Computed values

| Crystal | Symmetry | Case | Theory | Result | experimental value |
|---|---|---|---|---|---|
| γ-InSe | R3m | sheet, 1 layer | PBE+D3(BJ) | electron affinity 4.36 eV | InSe (layered, R3m): electron affinity 4.45 eV (few layers) |
| In3Ga2AsSb4 | R3m | point defect Pb(In) (site 1 of 3), x_Pb = 11.1% | DFT (r2SCAN) | density of states within about 0.4 eV of the Fermi energy 0.115 states/eV per atom | - |
| Ga3Al4P7 | R3m | point defect Cd(Ga) (site 3 of 3), 1/9 substitution | DFT (r2SCAN) | substitutional energy 1.71 eV | - |
| Al4PAsSb2 | Cm | - | DFT (PBEsol) | orientationally averaged effective hole mass (harmonic average) 0.210 mₑ; Hill-averaged shear modulus G_H 33.94 GPa; isotropic Young's modulus in the Voigt–Reuss–Hill (VRH) scheme 86.35 GPa; isotropic Poisson ratio (VRH) 0.272; H_V (empirical estimate) 5.125 GPa | - |